Calculated properties

| Compound | Symmetry | Case | Theory | Remark | Result | observed |
|---|---|---|---|---|---|---|
| ordered In$_{0.4}$Ga$_{0.6}$As | R3m | - | r2SCAN+D3(BJ) | - | computed minimum direct band gap 0.245 eV | In0.4Ga0.6As (alloy, F-43m): band gap = 0.9 eV (polycrystal, direct, n-type, extrapolated to 0 K, optical absorption) |
| PtNiTe$_2$ | R3m | - | GGA-PBEsol | - | near-Fermi-level density of states (DOS, window half-width ≈ 0.4 eV) 0.500 states/eV per atom | - |
| Nb4TiN5 | I4/mmm | (110) surface, 8.8 Å film | GGA-PBE | - | near-Fermi-level density of states (DOS, window half-width ≈ 0.2 eV) 0.479 states/eV per atom | - |
| Ti$_2$N$_2$O | Cmc2$_1$ | - | GGA-PBEsol | - | volume 16.3 Å^3/atom | - |
| Ge$_2$BiSbTe$_4$Se | Cm | - | GGA-PBE | - | volume 32.3 Å^3/atom | - |
| Pb2SnS3 | P21/m | (010) surface, 8.4 Å film | HSE06@PBE | - | computed band gap 1.92 eV | - |
| ordered Ga$_{0.5}$Al$_{0.5}$N | P3m1 | (11$\bar{2}$0)-oriented surface, 7.9 Å thick film | PBE+D3(BJ) | doubtful: it includes the strain energy of another functional's geometry | specific surface energy 2.36 J m⁻² | - |
| WS$_2$ | P6$_3$/mmc | 2D sheet, N = 2 layers | RPBE | - | valence band maximum below the vacuum level 5.05 eV | WS2 (R3m): ionisation energy = 5.74 eV (film, 1 layer) |